Computed values

- BaTe2 (I4/mcm): r2SCAN and r2SCAN+rVV10 static εr 11
- Ag2TeO3 (P21/c): r²SCAN static εr 12
- Tb2Se3 (Pnma): r²SCAN static εr 18
- SiP (C2/m): r2SCAN and r2SCAN+rVV10 static εr 9
- SrInTaO5 (C2/c): r²SCAN static εr 65
- DyFeO3 orthoferrite: r2SCAN+U and HSE06 static εr 24 [measured: static permittivity = 24.2 (along b, 2 K, LCR meter at 27 kHz)]
- GeSi2As3 (C2/m): r2SCAN and r2SCAN+rVV10 static εr 11
- Ba2GeTe2Se2 (P21/m): r2SCAN and r2SCAN+rVV10 static εr 12
- BaLaCuTe3 (Pnma): r2SCAN and r2SCAN+rVV10 static εr 14
- SrH4P2O6 (P-1): r2SCAN and r2SCAN+rVV10 static εr 5
- Zr3Ni4Bi2Sb2 (I-42m): r²SCAN static εr 23
- hexagonal BaBr2 (P-62m): r2SCAN and r2SCAN+rVV10 static εr 10
- BaVO2(AsO4) (P21/c): r²SCAN static εr 13
- Ag2HgGeS4 (Pc): r²SCAN static εr 13
- CuInW2O8 (C2/c): r²SCAN static εr 18
- ZnMoO4 (C2/c): r2SCAN and r2SCAN+rVV10 static εr 15 [measured: ZnMoO4 (P-1): static permittivity = 8.67 (ceramic, microwave frequency)]